| compound | space group | case | experiment | functional | remark | result |
|---|---|---|---|---|---|---|
| TiGeO4 | Cmmm | (010)-oriented surface, 9.8 Å slab | - | DFT-PBEsol | doubtful: it includes the strain energy of another functional's geometry | surface energy 1.23 J/m2 |
| NbCrN | P4/nmm | (100) surface, 7.5 Å film | - | vdW-DF-cx | doubtful | net moment 0.22 μB/atom |
| In2AlGa5N2As6 | Cm | - | - | PET-OMAD-S (machine-learned potential) | - | energy of formation -0.25 eV/atom |
| magnesium metasilicate | C2/m | (100)-oriented surface, 20.7 Å slab | - | MACE-MPA-0 (machine-learned potential) | - | surface energy 0.86 J/m2 |
| Sc4AlN5 | C2/m | - | - | hybrid DFT (HSE06) | - | calculated band gap 1.28 eV |
| SnSSe | P63mc | sheet, 2 layers | - | PBEsol+D3(BJ) | doubtful | electron affinity 5.62 eV |
| Mg3CdO4 | Pm-3m | - | - | CHGNet 0.3.0 (machine-learned potential) | - | shear modulus (Hill average) 48.38 GPa; Young's modulus (Hill average) 129.5 GPa; energy of mixing from CdO and MgO in the Fm-3m structure 130.7 meV/atom; Poisson's ratio (Hill average) 0.338; longitudinal speed of sound in a polycrystal 6.474 km/s; transverse speed of sound in a polycrystal 3.203 km/s |
| dibismuth tritelluride | R-3m | - | volume 33.95 Å³/atom (diffraction) | PBE+D3(BJ) | - | volume 33.6 Å³/atom |